First-principles data

crystal  space group  system  theory  remark  result  measured
BaAuMg2Si  I4mm  -  HSEsol  -  calculated electronic band gap 0.00 eV  -
orthorhombic Li2Na2K4Te3Se  Fmm2, No. 42  -  AK13  -  electron effective mass 0.68 mₑ  -
orthorhombic NbW3C2N2  Pmm2, No. 25  -  PET-OMat-S (machine-learned potential)  without LO-TO splitting  highest optical phonon frequency at Γ 668 cm-1  -
monoclinic LiAuK2S2  C2/m, No. 12  -  r2SCAN+D3(BJ)  without LO-TO splitting  highest optical phonon frequency at Γ 610 cm-1  -
orthorhombic GaInPAs  Pmm2, No. 25  under uniaxial strain of -2.4% in the [001] direction  TASK  -  calculated electronic band gap 1.41 eV  -
rhombohedral InCuTe2  R3m, No. 160  -  PBEsol+D3(BJ)  -  average DOS within approximately ±0.2 eV of the Fermi level 0.121 states/eV per atom  -
VPt3  Pm-3m  +1.5% uniaxial strain along [001]  MEAM (force field)  -  volume 14.5 Å3/atom  unstrained VPt3 (Pm-3m): volume = 14.49 Å³/atom (diffraction)
tetragonal InBa2O3Cl  P4/nmm, No. 129  -  LC-ωPBE  -  calculated minimum direct band gap 9.501 eV  -